Calculated properties

When HgZn4S3Se2 (R3m) is calculated with PBE, the hole effective mass m_h* harmonically averaged over directions is 0.330 mₑ, the Voigt–Reuss–Hill shear modulus is 20.15 GPa, the Young's modulus (Voigt–Reuss–Hill average) is 54.56 GPa, the elastic stiffness coefficient c11 is 90.54 GPa and the elastic stiffness coefficient c12 is 48.89 GPa.
When InGaN2 (P-4m2) is calculated with PBE+D3(BJ) (remark: doubtful: the gap is so narrow that the bands may be inverted), the hole effective mass m_h* harmonically averaged over directions is 0.103 mₑ.
When Zn2SnSiO6 (R3) (-1.2% equibiaxial strain in (0001)) is calculated with PW91 (remark: doubtful), the hole effective mass m_h* harmonically averaged over directions is 1.955 mₑ.
We ran PBE+D3(BJ) on SnO (Cmc21) (at 0.5 GPa) and found that its hole effective mass m_h* harmonically averaged over directions is 0.915 mₑ.
We ran PBE on HfTiSn2O8 (P3m1) (uniaxially strained by +1.5% along [0001]) and found that its hole effective mass m_h* harmonically averaged over directions is 3.760 mₑ, its strain energy is 1.031 meV per atom and its uniaxial stress (+ tensile, − compressive) is 0.828 GPa.
When 4H-GeC (P63mc) (+2% biaxial strain in the (0001) plane, other dimensions held) is calculated with GFN1-xTB (tight binding), the hole effective mass m_h* harmonically averaged over directions is 0.480 mₑ, the strain energy is 12.06 meV per atom and the average in-plane normal stress (+ tensile, − compressive) is 7.424 GPa.
We ran MS2 on Lu2Si2O7 (lutetium disilicate) (Fd-3m) (ε = +1% along [110], all other strain components zero) (remark: doubtful) and found that its hole effective mass m_h* harmonically averaged over directions is 1.333 mₑ.
We ran PBEsol on Cd3S2Se (Cm) (-2.25% equibiaxial strain in (100)) and found that its hole effective mass m_h* harmonically averaged over directions is 0.261 mₑ, its strain energy is 5.996 meV per atom and its average in-plane normal stress (+ tensile, − compressive) is -1.523 GPa.
When Al5P3As2 (R3m) is calculated with PBEsol, the hole effective mass m_h* harmonically averaged over directions is 0.301 mₑ.
When InGaAlN3 (Cm) is calculated with SCAN, the hole effective mass m_h* harmonically averaged over directions is 0.518 mₑ.
When InAl5As6 (P3m1) (shear strain of +3.6% between the [1-100] and [11-20] directions) is calculated with PBEsol, the hole effective mass m_h* harmonically averaged over directions is 0.235 mₑ, the strain energy is 3.864 meV per atom and the shear stress is 1.448 GPa.
When beta-manganese(II) pyrovanadate (C2/m) (uniaxially strained by +3% along [100]) is calculated with PBE, the hole effective mass m_h* harmonically averaged over directions is 0.926 mₑ, the largest atomic spin magnetic moment is 4.270 μ_B, the strain energy is 1.627 meV per atom and the uniaxial stress (+ tensile, − compressive) is 1.285 GPa. Measurements on unstrained Mn2V2O7 (alpha, triclinic, P-1) find an ordered moment of 5.19 μB (single crystal, for Mn, 4 K, single-crystal neutron diffraction refinement).
We ran r²SCAN on KMgAs (P4/nmm) (lattice parameters set to KMgSb values) (remark: doubtful) and found that its hole effective mass m_h* harmonically averaged over directions is 0.889 mₑ.
We ran LDA+SOC on rock-salt sodium bromide (Fm-3m) (pressurized to 3 GPa) and found that its hole effective mass m_h* harmonically averaged over directions is 0.792 mₑ.
We ran PBE on NaCl-type sodium hydride and found that its hole effective mass m_h* harmonically averaged over directions is 1.486 mₑ.
When Al2TeSe (P-6m2) is calculated with rev-vdW-DF2, the hole effective mass m_h* harmonically averaged over directions is 0.326 mₑ.